Simulation summary

GFN1-xTB (tight binding) run on ordered InP0.375As0.625 [Amm2, no. 38] finished: volume = 27.5 Å³/atom
DFT (PBEsol) run on AlO4Ta [Cmc2_1, no. 36] finished: volume = 11.9 Å³/atom [observed: AlO4Ta (C2/m): volume = 11.73 Å³/atom (diffraction)]
rev-vdW-DF2 run on ZnSn2O3 [P4/nmm] finished: volume = 17.3 Å³/atom
DFT (PBEsol) run on Ge5Sn [P2/m, no. 10] finished: volume = 24.8 Å³/atom
PET-OMat-S+D3(BJ) (machine-learned potential) run on S2W [P6_3/mmc, no. 194] finished: volume = 17.6 Å³/atom [observed: volume = 17.68 Å³/atom (diffraction)]
PET-OMAD-S (machine-learned potential) run on Bi4Pb7Se13 [C2/m, no. 12], ε_[100] = +1%, uniaxial finished: volume = 28.6 Å³/atom [observed: unstrained Bi4Pb7Se13 (C2/m): volume = 28.80 Å³/atom (300 K, diffraction)]
PET-MAD-S 1.6 (machine-learned potential) run on WC-type NTa finished: volume = 10.7 Å³/atom [observed: volume = 10.78 Å³/atom (diffraction)]
DFT (PBE) run on O3PbTi [Amm2, no. 38] finished: volume = 13.1 Å³/atom [observed: O3PbTi (P4mm): volume = 12.62 Å³/atom (298 K, diffraction)]
DFT (PBE) run on ordered Sc0.5Al0.5N [P4/mmm, no. 123], +2% biaxial strain parallel to (001) finished: volume = 10.5 Å³/atom
DFT (PBEsol) run on NiIn3 [Immm] finished: volume = 20.5 Å³/atom
MACE-MPA-0 (machine-learned potential) run on 2H delafossite CuInO2, -2.4% biaxial strain parallel to (0001) finished: volume = 13.9 Å³/atom [observed: unstrained CuInO2 (R-3m): volume = 13.60 Å³/atom (diffraction)]
rigid-ion Morse (force field) run on O4SiZn2 [I4/mmm, no. 139] finished: volume = 9.5 Å³/atom [observed: O4SiZn2 (R-3): volume = 12.42 Å³/atom (diffraction)]